HSE06 predicts that LiYTe2 (P4/mmm) has a calculated lowest direct bandgap of 0.455 eV. DD-r2SCANH predicts that ZnHfN2 (I-42d) has a calculated lowest direct bandgap of 4.174 eV. DD-r2SCANH gives BSe (R-3m) (+0.8% biaxial strain in the (0001) plane) a calculated lowest direct bandgap of 4.000 eV. HSE06 gives wurtzite GaAs (P63mc) (-1.5% biaxial strain in the (11-20) plane) a calculated lowest direct bandgap of 1.254 eV, an E_strain of 5.245 meV per atom and an average in-plane stress (σ_xx + σ_yy)/2 (tensile > 0) of -2.474 GPa. When unstrained GaAs (zincblende, F-43m) is measured, the band gap is 1.4 eV. HSE06 gives SnSiO4 (Cmmm) (+3% shear deformation between [001] and [010]) a calculated lowest direct bandgap of 4.097 eV. LDA gives CaRhO6I (P312) a calculated lowest direct bandgap of 1.726 eV. HSE06 gives Pb2GeO4 (P1) a calculated lowest direct bandgap of 2.815 eV. TPSSh gives In2GaAl2P5 (I-4m2) a calculated lowest direct bandgap of 2.151 eV. HSE06 gives CsC (P-62m) a calculated lowest direct bandgap of 4.162 eV. GW (G₀W₀@HSE06) gives TiSiO4 (I-4) (+3% biaxial strain in the (001) plane) a calculated lowest direct bandgap of 7.700 eV. HSE06 gives Y3ScC2S2 (P3m1) a calculated lowest direct bandgap of 1.028 eV. vdW-DF gives LiScPtSn (F-43m) (+3% biaxial (001) strain at constant perpendicular cell length) a calculated lowest direct bandgap of 1.226 eV. HSE06 gives MgCd4S2Se3 (Imm2) (biaxial ε_∥ = +1.5%, (001) plane) a calculated lowest direct bandgap of 1.989 eV. LDA gives SnPbTi2O6 (P4mm) (remark: doubtful: it relaxed to a cell whose proportions differ from the given one's by over 8%) a calculated lowest direct bandgap of 1.648 eV. B1WC predicts that AgC2N3 (Pnma) (biaxial ε_∥ = -1%, (001) plane) has a calculated lowest direct bandgap of 4.979 eV. GGA-PBEsol predicts that Sr3W2O9 (R-3m) (in the unit cell of Ba3W2O9) has a calculated lowest direct bandgap of 2.418 eV. mBJ gives Y2Se3 (C2/m) (biaxial ε_∥ = -3%, (001) plane) a calculated lowest direct bandgap of 2.305 eV. HSE06 predicts that cubic perovskite CsMgCl3 (Pm-3m) (under 4 GPa) has a calculated lowest direct bandgap of 6.196 eV. In experiments on CsMgCl3 (P63/mmc) at ambient pressure, the band gap is 8.5 eV. MS1 gives BeCd2O3 (Imm2) (-2.4% biaxial strain in the (001) plane) a calculated lowest direct bandgap of 0.784 eV. MS2 predicts that Sc2AlN3 (Immm) has a calculated lowest direct bandgap of 1.969 eV. r²SCAN gives Ba4AsI5 (C2/m) (in the unit cell of Pb4AsI5) a calculated lowest direct bandgap of 1.439 eV. HISS gives Cu2ZnGeS2Te2 (Fmm2) (under 4 GPa) a calculated lowest direct bandgap of 0.917 eV. r²SCAN predicts that tetragonal SrTiO3 (I4/mcm) (+2.4% shear deformation between [110] and [001]) has a calculated lowest direct bandgap of 2.278 eV. As measured, unstrained SrTiO3 (perovskite, I4/mcm) has a band gap of 3.26 eV (single crystal, 3 K, optical absorption). GGA-PBEsol predicts that Ba5V4O15 (P-3m1) has a calculated lowest direct bandgap of 1.471 eV. HSE06 predicts that Be2Zn4S5Se (P3m1) has a calculated lowest direct bandgap of 3.112 eV. GAM predicts that NaGeCl3 (R3c) has a calculated lowest direct bandgap of 3.733 eV. HSE06 gives Hg3Zn3S5Se (P3m1) a calculated lowest direct bandgap of 1.335 eV. PBE0 predicts that Ca3SiF2 (Cmcm) has a calculated lowest direct bandgap of 2.273 eV, a G_H of 27.68 GPa, a Hill-averaged Young's modulus of 69.24 GPa, a Poisson's ratio (Voigt–Reuss–Hill average) of 0.251, a polycrystalline longitudinal sound velocity of 5.891 km/s and a transverse sound velocity v_t of the polycrystalline aggregate of 3.398 km/s. HISS predicts that Pb4SnS4Se (R-3m) (biaxial ε_∥ = -1%, (0001) plane) has a calculated lowest direct bandgap of 0.627 eV, an E_strain of 1.560 meV per atom and an average in-plane stress (σ_xx + σ_yy)/2 (tensile > 0) of -0.938 GPa. r2SCANh gives CdHgSe2 (R3m) a calculated lowest direct bandgap of 0.530 eV. B3LYP predicts that coesite (SiO2) (biaxial ε_∥ = +0.5%, (010) plane) has a calculated lowest direct bandgap of 8.181 eV. Experiment gives unstrained SiO2 (P42/mnm) an optical gap of 8.75 eV (single crystal, 290 K, optical absorption threshold). HSE06 predicts that Al4SbAsBi2 (I-4) (in the unit cell of Ga4SbAsBi2) has a calculated lowest direct bandgap of 1.131 eV.